## AgAl4Cu2Ir (space group P3m1), uniaxially strained by +0.8% along [0001]
MACE-MPA-0 (machine-learned potential) results
atomic volume: 15.4 A^3/atom

## Al4GaN2P3 (space group I-4m2), uniaxially strained by -0.5% along [001]
HSE06 results
atomic volume: 15.7 A^3/atom

## PdAg5 (space group Cmmm)
r²SCAN results
atomic volume: 16.9 A^3/atom

## Cr2N4NbW (space group P3m1), ε_biax = +0.8% in the (0001) plane
PET-OMat-S (machine-learned potential) results
atomic volume: 11.6 A^3/atom

## Ti (space group R-3m)
r²SCAN-L results
atomic volume: 17.3 A^3/atom
experiment: Ti (P63/mmc): volume = 17.66 Å³/atom (diffraction)

## Mn7Pd9 (space group I4/mmm)
PET-OMat-S (machine-learned potential) results
remark: not the ground state
atomic volume: 15.2 A^3/atom

## NbReS3Se (space group P3m1)
rVV10 results
atomic volume: 19.7 A^3/atom

## Mg2LaAu2Ga2 (space group R-3m)
PET-MAD-S 1.6 (machine-learned potential) results
atomic volume: 21.2 A^3/atom

## AsB3P3Sb (space group Cm)
GFN1-xTB (tight binding) results
atomic volume: 15.5 A^3/atom

## BiSSc2 (space group R-3m)
LDA results
atomic volume: 20.6 A^3/atom

## C6H6In2Cl2Se4 (space group P-1), at a pressure of 1 GPa
rVV10 results
atomic volume: 16.8 A^3/atom

## Cu2Li2O3 (space group I4_1/amd)
r²SCAN results
atomic volume: 11.7 A^3/atom